First-principles data

ThTe2 [P-62m]
functional: r2SCAN+D4
E_f: -1.43 eV per atom

Cs2GeCl4 [No. 42]
functional: r2SCAN+rVV10
net magnetic moment μ: 0.00 μB/atom

BiSb3Te6 [No. 166]
functional: r2SCAN+rVV10
mass density: 6.66 g/cm³
E_compound − E_competing phases: -4 meV atom⁻¹
E_coh per atom: 2.76 eV per atom

trirutile Ta2VO6
functional: r2SCAN+U
average volume per atom: 11.6 Å^3/atom
observed: volume = 11.05 Å³/atom (diffraction)

Sc-Zr-Al compound ScZr2Al [No. 139]
functional: DFT (r2SCAN)
bulk modulus K: 85 GPa

LiBaSrIrO6 [No. 129]
functional: DFT (r2SCAN)
average volume per atom: 12.6 Å^3/atom

Sr5Ge2Te2 [Cmce], neutral Te vacancy
functional: r2SCANh
M_tot(with vacancy) − M_tot(pristine): 0.00 μB

Li2PdZn [F-43m]
functional: DFT (r2SCAN)
modulus of rigidity: 21 GPa
Young's modulus E: 57 GPa

BiAlB2O6 [C2/c]
functional: DFT (r2SCAN)
net magnetic moment μ: 0.00 μB/atom

ordered Sn0.1Si0.9 [No. 13]
functional: DFT (r2SCAN)
average volume per atom: 21.4 Å^3/atom

ScSb5O14 [P-1]
functional: DFT (r2SCAN)
mass density: 6.28 g/cm³
E_compound − E_competing phases: -1 meV atom⁻¹
E_coh per atom: 4.58 eV per atom

Hg2CdTe2S [No. 36], (100)-oriented surface
functional: r2SCAN+rVV10
surface energy: 0.23 J/m²

YAl15N16 [P-42m]
functional: DFT (r2SCAN)
average volume per atom: 10.8 Å^3/atom

CuRu2S2Cl [No. 139]
functional: DFT (r2SCAN)
net magnetic moment μ: 0.00 μB/atom

RhSn11Ge3SbO32 [No. 42]
functional: DFT (r2SCAN)
average volume per atom: 11.4 Å^3/atom

ordered AlSb0.5As0.5 [No. 5]
functional: G0W0@r2SCAN (with r2SCAN's spin-orbit coupling added)
calculated smallest direct gap from G0W0 with spin-orbit coupling: 1.92 eV
calculated ΔEg (direct minus fundamental, SOC-corrected G0W0): 0.02 eV

Zn2(NH2)F3 [No. 63]
functional: DFT (r2SCAN)
E_f: -1.57 eV per atom

Ge11Se20F4 [No. 81], (001)-oriented surface
functional: HSE06, as a correction to r2SCAN+rVV10
ionisation energy calculated with HSE06: 7.78 eV
electron affinity χ calculated with HSE06: 5.27 eV

Ni2MnGa [Fm-3m]
functional: DFT (r2SCAN)
mass density: 8.37 g/cm³
E_compound − E_competing phases: 11 meV atom⁻¹
E_coh per atom: 4.22 eV per atom
N(EF): 0.81 per eV per atom
observed: density = 8.22 g/cm³ (L2_1, single crystal, X-ray density from cell with a = 5.805 A, X-ray diffraction)

CaSc2Te4 [P2/m]
functional: r2SCAN+rVV10
mass density: 4.88 g/cm³
E_compound − E_competing phases: 19 meV atom⁻¹
E_coh per atom: 4.51 eV per atom

NbS2I2 [No. 12]
functional: DFT (r2SCAN)
average volume per atom: 30.9 Å^3/atom

IrSiP3 [Pc]
functional: DFT (r2SCAN)
modulus of rigidity: 111 GPa
Young's modulus E: 272 GPa

Na2HgTe (sodium mercury telluride) [No. 225], (331)-oriented surface
functional: r2SCAN+rVV10
surface energy: 0.36 J/m²

Sr8GaV3O16 (strontium gallium vanadium oxide) [No. 12]
functional: r2SCAN+U
average volume per atom: 13.2 Å^3/atom

mercuric chloride [No. 136]
functional: r2SCAN+rVV10
average volume per atom: 27.5 Å^3/atom
observed: HgCl2 (Pnma): volume = 27.37 Å³/atom (diffraction)

cubic lutetium pyrogermanate
functional: hybrid DFT (HSE06)
calculated band gap: 5.30 eV

MnAlSi (manganese aluminum silicide) [No. 129]
functional: DFT-PBEsol
bulk modulus K: 180 GPa

BaSc2Te4 (barium scandium telluride) [No. 62]
functional: an optimally tuned hybrid with spin-orbit coupling
calculated band gap: 1.20 eV

Ta-Ir-Ga compound TaIr4Ga3 [No. 139]
functional: DFT-PBEsol
modulus of rigidity: 86 GPa
Young's modulus E: 232 GPa

GdGe39PSe32S7 [No. 1]
functional: DFT (r2SCAN)
remark: the magnetic order is undecided
maximum local magnetic moment: 6.99 μB
saturation magnetization: 0.04 T
FM stabilisation energy against the most favourable competing order: 0.0 meV per magnetic atom

RhPt5Ge2 (rhodium platinum germanide) [No. 2], (001)-oriented surface, slab: large
functional: DFT (r2SCAN)
E_ads of H2O (r2SCAN): -0.49 eV
E_ads of NH3 (r2SCAN): -1.08 eV
E_ads(H2O) − E_ads(NH3) (r2SCAN): 0.59 eV

PbNbO3F [No. 14]
functional: r2SCAN+rVV10
net magnetic moment μ: 0.00 μB/atom